DFT results

| Formula | Symmetry | Case | Theory | Remark | Result | lab value |
|---|---|---|---|---|---|---|
| barium ruthenium niobium oxide (Ba₂RuNbO₆) | P4/mmm | (110) biaxial strain, ε = -1.5% | DFT (LDA) | - | net magnetization 0.03 Bohr magnetons per atom | - |
| ordered ScIn₀.₅Ga₀.₅Se₃ | P6̄m2 | - | DFT-PBEsol | - | calculated density 4.927 g/cm^3; mean nearest-neighbour (NN) spacing 2.618 angstrom; cell length a 4.276 angstrom; length of lattice vector c 15.93 angstrom; average Se-site bond length (first coordination sphere) 2.648 angstrom | - |
| Hf₄C₃N | R3̄m | (0001) biaxial strain, ε = +1% | PET-OMAD-S (machine-learned potential) | - | atomic volume 12.2 Å³ per atom | - |
| HgCdSTe | R3m | - | DFT (LDA) | - | calculated density 6.819 g/cm^3; mean nearest-neighbour (NN) spacing 2.577 angstrom; cell length a 4.331 angstrom; length of lattice vector c 21.26 angstrom; average Cd-site bond length (first coordination sphere) 2.486 angstrom | - |
| calcite-type AlBO₃ | R3̄c | - | DFT-PBEsol | without LO-TO splitting | ω_max(Γ) 1246 1/cm | - |
| tetragonal TiBaO₃ | - | (110) biaxial strain, ε = -1.2% | rigid-ion Morse (force field) | doubtful | atomic volume 12.6 Å³ per atom | unstrained TiBaO3 (P4mm): volume 12.81 Å³/atom (298 K, diffraction) |
| ordered SrZr₀.₅Ti₀.₅O₃ | P4/mbm | - | DFT-PBEsol | - | energy difference ΔE with respect to the I4/m ordered configuration 2.438 meV atom⁻¹ | - |
| barium titanium tin oxide (Ba₂TiSnO₆) | Pmm2 | -0.8% uniaxial deformation along [001] | DFT-r2SCAN | - | cell length a 4.075 angstrom; b-axis length 8.111 angstrom; length of lattice vector c 4.088 angstrom; calculated density 6.602 g/cm^3; mean nearest-neighbour (NN) spacing 2.140 angstrom; d_min(Ti–first shell) 1.848 angstrom | - |
| molybdenum cobalt silicide (MoCo₂Si) | Fm3̄m | at the lattice parameters of CrCo₂Si | DFT-PBEsol | - | net magnetization 0.35 Bohr magnetons per atom | - |
| iron indium oxide (FeInO₃) | R32 | external pressure of 4 GPa | DFT-PBE | - | maximum local spin moment 3.848 μB | - |
| CsLiNiF6 | F-43m | - | DFT-PBE | - | atomic volume 17.9 Å³ per atom | - |
| ordered Ba₀.₅Sr₀.₅Hf₀.₅Ti₀.₅O₃ | F4̄3m | (001) biaxial strain, ε = -1.6% | PET-MAD-S 1.6 (machine-learned potential) | - | E_strained − E_unstrained 8.163 meV atom⁻¹; half-trace of the in-plane stress tensor (compression negative) -6.365 GPa | - |
| β-GaN | - | - | PW91 | - | atomic volume 11.8 Å³ per atom | GaN (P63mc): volume 11.52 Å³/atom (diffraction) |
| NiHfGeSi | Pmn2₁ | (010) biaxial strain, ε = +1.2% | DFT-PBEsol | - | computed Eg 0.00 eV | - |
| zinc-blende AlN | - | - | DFT-PBE | without LO-TO splitting | ω_max(Γ) 637 1/cm | AlN (F-43m): highest zone-centre phonon 646 cm⁻¹ (film, infrared spectroscopic ellipsometry) |
| rhombohedral TiCdO₃ | - | - | SevenNet-0 (machine-learned potential) | - | heat of formation -2.31 eV per atom | formation enthalpy -1231 kJ/mol (298 K, Barin's thermochemical tables) |